Simulation summary

rVV10 run on N2 O2 Pt1 [R-3m], at a pressure of 2 GPa finished: atomic volume = 13.0 Å³/atom
DFT (PBEsol) run on cesium zinc fluoride (Cs2ZnF5) [P4/mmm], +1% biaxial strain parallel to (001) finished: atomic volume = 21.3 Å³/atom
HSE06 hybrid DFT run on F4 H2 K1 Rb1 [I422], at a pressure of 8 GPa finished: atomic volume = 12.4 Å³/atom
PET-OMat-S (machine-learned potential) run on cobalt gallium germanide (Co3Ga2Ge2) [Immm] finished: atomic volume = 13.4 Å³/atom
r2SCAN meta-GGA run on Al2 As3 In3 Sb2 [R3m] finished: atomic volume = 28.8 Å³/atom
vdW-DF-cx run on cesium bromodichloride [R-3m] finished: atomic volume = 31.6 Å³/atom
r2SCAN meta-GGA run on intermetallic Mg2ZnCdIn2 [P-4m2] finished: atomic volume = 23.3 Å³/atom
PET-OMat-S (machine-learned potential) run on ordered MgSe0.75S0.25 [P63mc] finished: atomic volume = 25.9 Å³/atom
r2SCAN meta-GGA run on Hg3ZnS2Te2 [Amm2] finished: atomic volume = 28.8 Å³/atom
DFT (PBEsol) run on vanadium copper selenide (VCuSe2) [P63mc] finished: atomic volume = 16.8 Å³/atom
DFT (PBEsol) run on rhombohedral tetraaluminium tricarbide [R-3m], under uniaxial strain of +1% in the [11-20] direction finished: atomic volume = 11.5 Å³/atom; vs experiment: unstrained Al4C3 (R-3m): volume = 11.42 Å³/atom (diffraction)
rigid-ion Morse (force field) run on ordered Mg0.75Zn0.25O [P4/mmm] finished: atomic volume = 9.4 Å³/atom
r2SCAN meta-GGA run on Ca2 Ge3 Mg2 Si3 [Pm] finished: atomic volume = 23.1 Å³/atom
MACE-MPA-0 (machine-learned potential) run on Al4 Ga1 P1 Sb4 [R3m], +1% biaxial strain parallel to (0001) finished: atomic volume = 28.2 Å³/atom
r2SCAN meta-GGA run on lutetium orthoniobate [Pban] finished: atomic volume = 11.7 Å³/atom
DFT (PBEsol) run on C1 N2 Nb2 Ti1 [P-3m1] finished: atomic volume = 10.3 Å³/atom